Calculated properties

1. orthorhombic TiAuZnSn in #47: optB86b-vdW V/N 17.5 Å³/atom
2. trigonal In6P3AsSb2 in #156, -1.5% uniaxial strain along [1-100]: r²SCAN+D3(BJ)-ATM+SOC V/N 28.7 Å³/atom
3. tetragonal Cu2HgO4 in #141: PET-OMat-S (machine-learned potential) V/N 13.3 Å³/atom
4. hexagonal W3N in #182: GGA-PBEsol V/N 13.1 Å³/atom
5. tetragonal SrRuSn3 in #107: AM05 V/N 25.3 Å³/atom
6. trigonal Pd3CuAg2 in #164: SevenNet-0 (machine-learned potential) V/N 15.9 Å³/atom
7. tetragonal Na2LiAlI4 in #139: HISS+SOC V/N 33.2 Å³/atom
8. tetragonal BaCa4Cd in #123, +1.5% biaxial strain in the (001) plane: PET-OMAD-S (machine-learned potential) V/N 38.9 Å³/atom
9. tetragonal La2RuCuC in #123: r2SCAN meta-GGA V/N 21.7 Å³/atom
10. trigonal EuMn2As2 in #164: GGA-PBEsol (remark: not the ground state) V/N 18.4 Å³/atom
11. tetragonal NbNi in #123: DFT-LDA V/N 13.6 Å³/atom
12. orthorhombic ordered Mg0.5Zn0.5O in #65, at 3 GPa: PET-MAD-S 1.6 (machine-learned potential) V/N 12.0 Å³/atom
13. tetragonal ordered Sn0.1Ge0.3Si0.6 in #119: DFT-LDA V/N 21.4 Å³/atom
14. chalcopyrite silver aluminium telluride, +0.8% biaxial strain in the (110) plane: AM05 V/N 30.5 Å³/atom [experiment: unstrained AgAlTe2 (I-42d): volume 29.31 Å³/atom (diffraction)]
15. trigonal indium(I) selenide in #164, -0.5% biaxial strain in the (11-20) plane: DFT-LDA V/N 25.7 Å³/atom
16. tetragonal VAu3 in #139: r²SCAN+rVV10 (remark: not the ground state) V/N 16.7 Å³/atom
17. rhombohedral Pb2MgN6C6O6 in #148: GGA-PBEsol (remark: doubtful: the cell isn't fully relaxed) V/N 10.7 Å³/atom
18. Ti2SiGeTe2 in P-4m2: vdW-DF3-opt2 (remark: doubtful: it relaxed to a cell whose proportions differ from the given one's by over 8%) V/N 20.2 Å³/atom
19. triclinic ordered CaSi1.5Ge0.5O5 in #2: MACE-MPA-0+D3(BJ) (machine-learned potential) V/N 10.6 Å³/atom
20. monoclinic Ba4PN in #10: GGA-PBEsol V/N 40.2 Å³/atom
21. orthorhombic Ti3Al5 in #42: HSE06 hybrid DFT V/N 16.3 Å³/atom
22. trigonal W2CrSe4Te2 in #156: rVV10 (remark: not the ground state; doubtful) V/N 23.1 Å³/atom
23. monoclinic VW2CN2 in #5, at 10 GPa: GGA-PBEsol V/N 9.4 Å³/atom
24. monoclinic LaIn2BiTe4 in #10: r2SCAN meta-GGA V/N 35.9 Å³/atom